DFT results

[HSEsol] TiNbTaC3 (Imm2): average DOS within approximately ±0.2 eV of the Fermi level = 0.249 states/eV per atom
[LDA] BaCdCu2Zn (I-4m2): average DOS within approximately ±0.2 eV of the Fermi level = 0.479 states/eV per atom
[GGA-PBEsol] tetragonal Fe2B (I4/mcm), at p = 4 GPa: average DOS within approximately ±0.2 eV of the Fermi level = 0.856 states/eV per atom, spin polarization around the Fermi energy = -5.48 %, maximum atom-resolved spin moment = 1.619 Bohr magnetons; vs measured: Fe2B (tetragonal CuAl2-type, I4/mcm) at ambient pressure: ordered moment 1.9 μB (for Fe)
[rMS-RPBEl] BaRuAs (P4/nmm): average DOS within approximately ±0.2 eV of the Fermi level = 0.650 states/eV per atom